First-principles data

Calculations on C40 tantalum disilicide ((11-20) in-plane biaxial strain of -0.75%) with PBEsol yield an average DOS within approximately ±0.2 eV of the Fermi level of 0.331 states/eV per atom, an energy difference ΔE with respect to the unstrained lattice of 2.510 meV atom⁻¹ and an average of the two in-plane principal stresses (tension taken as positive) of -3.803 GPa.
With LDA, we obtain for ordered Zn0.5Hg0.5Se (No. 187) (remark: doubtful) an average DOS within approximately ±0.2 eV of the Fermi level of 0.282 states/eV per atom.
Calculations on RhNiAl2 (No. 123) (at p = 3 GPa) with PBE yield an average DOS within approximately ±0.2 eV of the Fermi level of 0.427 states/eV per atom and an avg. Fermi velocity vF of 4.717 10⁵ m/s.
With PBE, we obtain for Ni3GaBi (No. 187) an average DOS within approximately ±0.2 eV of the Fermi level of 0.626 states/eV per atom.
Calculations on ordered Si2.5Ge0.5C2 (No. 160) with PW91 yield an average DOS within approximately ±0.2 eV of the Fermi level of 0.186 states/eV per atom.
With PBEsol, we obtain for TiTaSiGe (No. 25) (uniaxial [010] strain of +2%) an average DOS within approximately ±0.2 eV of the Fermi level of 0.488 states/eV per atom, an energy difference ΔE with respect to the unstrained lattice of 0.856 meV atom⁻¹ and a σ (uniaxial, tension positive) of 1.523 GPa.
Calculations on CoSnH3 (Cmcm) (at 4 GPa) with rVV10 yield an average DOS within approximately ±0.2 eV of the Fermi level of 0.387 states/eV per atom.
With PBEsol, we obtain for 1T-tantalum diselenide ((0001) in-plane biaxial strain of +1%) an average DOS within approximately ±0.2 eV of the Fermi level of 0.533 states/eV per atom and an avg. Fermi velocity vF of 5.124 10⁵ m/s.
Calculations on AlTaO2Se2 (No. 65) with TPSS yield an average DOS within approximately ±0.2 eV of the Fermi level of 0.160 states/eV per atom.
With PBEsol, we obtain for yttrium monoselenide (YSe) (No. 225) (fixed YS cell) an average DOS within approximately ±0.2 eV of the Fermi level of 0.419 states/eV per atom, an avg. Fermi velocity vF of 9.704 10⁵ m/s, a Hill shear modulus of 48.99 GPa, a modulus of elasticity (Hill average) of 132.2 GPa, a stiffness matrix element C11 of 370.1 GPa and a stiffness matrix element C12 of 33.99 GPa.
Calculations on phi-AgIn2 (I4/mcm) (+3.6% biaxial strain in the (100) plane) with PBEsol yield an average DOS within approximately ±0.2 eV of the Fermi level of 0.370 states/eV per atom and an average of the two in-plane principal stresses (tension taken as positive) of 2.615 GPa.
With PBEsol, we obtain for B27 titanium monosilicide ((001) in-plane biaxial strain of +1.2%) (remark: doubtful) an average DOS within approximately ±0.2 eV of the Fermi level of 0.296 states/eV per atom.
Calculations on CdI2-type FeBr2 (P-3m1) (on the lattice of CoBr2) with rev-vdW-DF2 yield an average DOS within approximately ±0.2 eV of the Fermi level of 0.945 states/eV per atom, an avg. Fermi velocity vF of 1.228 10⁵ m/s, a spin polarisation in the vicinity of the Fermi level of -100 % and a maximum local spin moment of 3.450 μB. Experiment gives unstrained FeBr2 (CdI2 type, P-3m1) an ordered moment of 4.4 μB (for Fe, extrapolated to 0 K).
With PBE, we obtain for AuAlSbCl (No. 160) (at p = 1.5 GPa) an average DOS within approximately ±0.2 eV of the Fermi level of 0.352 states/eV per atom and an avg. Fermi velocity vF of 6.846 10⁵ m/s.
Calculations on Si2CGe (R3m) with PBE yield an average DOS within approximately ±0.2 eV of the Fermi level of 0.167 states/eV per atom.
With PBEsol, we obtain for A15 Ta3Si (Pm-3n) an average DOS within approximately ±0.2 eV of the Fermi level of 1.081 states/eV per atom.
With PBE, we obtain for tetragonal BaNi2As2 (No. 139) (uniaxially strained by +3% along [001], zero transverse strain) an average DOS within approximately ±0.2 eV of the Fermi level of 0.786 states/eV per atom.
With r2SCAN, we obtain for Na2F (P-3m1) an average DOS within approximately ±0.2 eV of the Fermi level of 0.141 states/eV per atom.
With SCAN, we obtain for Li2F (No. 164) (uniaxial [11-20] strain of +0.8%) (remark: doubtful) an average DOS within approximately ±0.2 eV of the Fermi level of 0.123 states/eV per atom.
With r2SCAN, we obtain for CuAuO2 (R-3m) (at 4 GPa) an average DOS within approximately ±0.2 eV of the Fermi level of 0.294 states/eV per atom, an avg. Fermi velocity vF of 3.896 10⁵ m/s, a spin polarisation in the vicinity of the Fermi level of -4.07 % and a maximum local spin moment of 0.841 μB.
With optB88-vdW, we obtain for In2GaSe2S2 (No. 156) an average DOS within approximately ±0.2 eV of the Fermi level of 0.432 states/eV per atom.
Calculations on anti-NiAs-type niobium mononitride with PBE yield an average DOS within approximately ±0.2 eV of the Fermi level of 0.205 states/eV per atom, an avg. Fermi velocity vF of 4.497 10⁵ m/s, a direction-averaged Drude plasma frequency of 3.299 eV, a Drude ħω_p (ab-plane component) of 3.070 eV, an unscreened plasma frequency along c of 3.715 eV and a direction-averaged ρλ of 21.89 10⁻¹⁶ Ω m². In the lab, NbN (Fm-3m) shows a plasma energy of 8.89 eV (film, Drude-Lorentz fit to a published dielectric function) and a plasma energy of 7.17 eV (film, 295 K, Drude-Lorentz fit to published optical spectra).
With rev-vdW-DF2, we obtain for In2SbCl (P-6m2) an average DOS within approximately ±0.2 eV of the Fermi level of 0.317 states/eV per atom.
With r2SCAN, we obtain for NiCuAl3 (No. 107) an average DOS within approximately ±0.2 eV of the Fermi level of 0.376 states/eV per atom.
Calculations on Ag3In3BiSb (Pm) with revPBE yield an average DOS within approximately ±0.2 eV of the Fermi level of 0.426 states/eV per atom.
Calculations on Zr2TaNb2N5 (R3m) with PBE yield an average DOS within approximately ±0.2 eV of the Fermi level of 0.404 states/eV per atom.
With vdW-DF-C09, we obtain for MoAl2 (No. 139) an average DOS within approximately ±0.2 eV of the Fermi level of 0.940 states/eV per atom and an avg. Fermi velocity vF of 3.018 10⁵ m/s.
With r2SCAN, we obtain for PbCdSSe (No. 25) an average DOS within approximately ±0.2 eV of the Fermi level of 0.027 states/eV per atom.
With PW91, we obtain for La2MnAlO6 (No. 123) (at p = 12 GPa) an average DOS within approximately ±0.2 eV of the Fermi level of 0.240 states/eV per atom.
Calculations on Au2CuIn (Pmmm) with PBE yield an average DOS within approximately ±0.2 eV of the Fermi level of 0.292 states/eV per atom and an avg. Fermi velocity vF of 11.24 10⁵ m/s.
With PBE+rVV10L, we obtain for SnCd2Te3 (No. 139) an average DOS within approximately ±0.2 eV of the Fermi level of 0.281 states/eV per atom.
Calculations on titanium monophosphide (TiP) (No. 225) with AM05 yield an average DOS within approximately ±0.2 eV of the Fermi level of 0.619 states/eV per atom, an avg. Fermi velocity vF of 5.275 10⁵ m/s, a Hill shear modulus of 88.72 GPa, a modulus of elasticity (Hill average) of 222.0 GPa, a stiffness matrix element C11 of 366.2 GPa and a stiffness matrix element C12 of 39.69 GPa.